TiZn2 (P63/mmc), -1% uniaxial strain along [11-20] by PBE → volume 15 Å³/atom [lab value: unstrained TiZn2 (P63/mmc): volume = 15.19 Å³/atom (diffraction)]
TaCuSe$_{3}$ (Amm2, #38) by PBEsol → density 8.013 g/cm³, mean distance to the nearest neighbour 2.460 Å, lattice constant a 3.921 Å, lattice constant b 8.129 Å, lattice constant c 6.260 Å, mean distance from the Se site to its first shell of neighbours 2.867 Å
aluminum nitride (AlN) (P6$_{3}$/mmc, #194), starting from the NiAs-type structure by PBEsol → shear modulus (Hill average) 184.1 GPa, Young's modulus (Hill average) 439.9 GPa, energy relative to the zinc blende structure 231.1 meV/atom, Poisson's ratio (Hill average) 0.195, longitudinal speed of sound in a polycrystal 11.05 km/s [lab value: AlN (P63mc): shear modulus = 131 GPa, Young's modulus = 330 GPa (substrate ceramic), Poisson's ratio = 0.238 (ceramic, hot pressed, 1% porosity), longitudinal speed of sound = 10.45 km/s (ceramic, sintered, 4-6 um grains, 1-2% voids)]
LiFeO2 (R3m) by MACE-MPA-0 (machine-learned potential) (remark: not the ground state) → volume 10 Å³/atom
quartz (silica) (P3$_{2}$21, #154), (10-10) biaxial strain, ε = -1.2% by vdW-DF-cx → energy relative to the unstrained cell 1.241 meV/atom, mean in-plane stress, positive in tension -1.384 GPa
CoPdPt2Ge2Si2 (I4mm), +1% biaxial strain in the (001) plane by PET-OMAD-S (machine-learned potential) → energy relative to the unstrained cell 2.135 meV/atom, mean in-plane stress, positive in tension 2.372 GPa
hcp Zn (P63/mmc) by LDA → mean Fermi velocity 14.88 10⁵ m/s
BiSb$_{3}$Se$_{6}$, sheet by HSE06@PBE → ionization potential 5.9 eV
HfZnCu$_{2}$S$_{4}$ (I-4, #82), uniaxial strain ε = +1% along [110] by PBEsol → lattice constant c 10.75 Å, density 5.373 g/cm³, mean distance to the nearest neighbour 2.304 Å, shortest distance from Cu to its first shell of neighbours 2.284 Å, longest distance from Cu to its first shell of neighbours 2.286 Å, mean transverse strain -0.378 %
MoTaSe$_{4}$ (P-6m2, #187), (0001) biaxial strain, ε = +3% by r²SCAN → density of states within about 0.2 eV of the Fermi level 0.414 states/eV per atom
ordered MoSe$_{1.25}$S$_{0.75}$ (Cm, #8), uniaxial strain ε = -0.5% along [010] by r2SCAN+D3(BJ) → volume 19 Å³/atom
Cu$_{2}$Au (P-3m1, #164), uniaxial strain ε = -2% along [0001] by LDA → density of states within about 0.2 eV of the Fermi level 0.284 states/eV per atom, mean Fermi velocity 10.63 10⁵ m/s, uniaxial stress, positive in tension -4.075 GPa
Hf$_{2}$BiLiO$_{6}$ (C2/m, #12) by MACE-MPA-0+D3(BJ) (machine-learned potential) → volume 15 Å³/atom
AuScGe (P6$_{3}$mc, #186) by PBEsol (remark: doubtful: the average over energy may be far from the value at the Fermi level itself, and can even change the other way) → density of states within about 0.2 eV of the Fermi level 0.295 states/eV per atom
indium monosulfide (InS) (P6$_{3}$/mmc, #194), initial space group P63/mmc by rev-vdW-DF2 (remark: doubtful: it includes the strain energy of another functional's geometry) → formation energy -0.6 eV/atom [lab value: InS (Pnnm): formation enthalpy = -138.1 kJ/mol, or -0.7157 eV/atom (298.15 K)]
VZrN$_{2}$ (P4/mmm, #123) by PBEsol → volume 10 Å³/atom
cubic perovskite potassium niobate, (001) biaxial strain, ε = +2.25% by GW (G0W0 from PBEsol) → calculated band gap 2.4 eV
NiPtFeMn (Pmm2, #25), (010) biaxial strain, ε = +3% by RPBE (remark: doubtful) → magnetic moment 0.0 μB/atom
YScTa2O8 (P2) by PBE (remark: doubtful) → electron effective mass 1.81 m_e
RbO$_{4}$Cl (F-43m, #216), +2.4% biaxial strain parallel to (001), zero out-of-plane strain by PBE0@PBE → calculated band gap 7.7 eV
SrAl2HfO6 (I-42m) by PBE (remark: doubtful: it includes the strain energy of another functional's geometry) → formation energy -3.0 eV/atom
Pt$_{2}$SnS$_{6}$ (P-31m, #162), (0001) biaxial strain, ε = -1% by PBE+D3(BJ) (remark: without LO-TO splitting) → highest zone-center phonon 337 cm-1
Sr2PbTiO6 (I4/m) by PBEsol → energy relative to the P4/mmm structure -63.99 meV/atom
Ag (R-3m) by PBEsol → density of states within about 0.2 eV of the Fermi level 0.274 states/eV per atom, mean Fermi velocity 13.18 10⁵ m/s, energy relative to the bcc structure -31.88 meV/atom